Calculated properties

cubic PrMgZn₂ (Fm3̄m, cubic) by DFT (r2SCAN) => mean atomic volume 21 A^3/atom
tetragonal K₂OsNCl₅ (I4mm, tetragonal) by DFT-PBE => ΔEf -1.0 eV per atom
triclinic Pr₄MgMn₃O₁₂ (P1̄, triclinic) by DFT (r2SCAN) => mean atomic volume 12 A^3/atom
monoclinic SrMg₃TiN₄ (Cm, monoclinic) by DFT (r2SCAN) => mean atomic volume 13 A^3/atom
double perovskite cesium sodium scandium chloride (Fm3̄m, cubic) by DFT (r2SCAN) => total magnetic moment per atom 0.0 μB/atom
tetragonal lithium yttrium tetrafluoride (LiYF₄) (I4₁/a, tetragonal) by r2SCAN+rVV10 => mean atomic volume 12 A^3/atom [measured: volume = 11.93 Å³/atom (diffraction)]
Pb5I2F8 (R3m) by hybrid DFT (HSE06) => theoretical minimum direct band gap 4.27 eV
tetragonal HgV₄O₈ (I4/m, tetragonal) by DFT (r2SCAN) => total magnetic moment per atom 0.3 μB/atom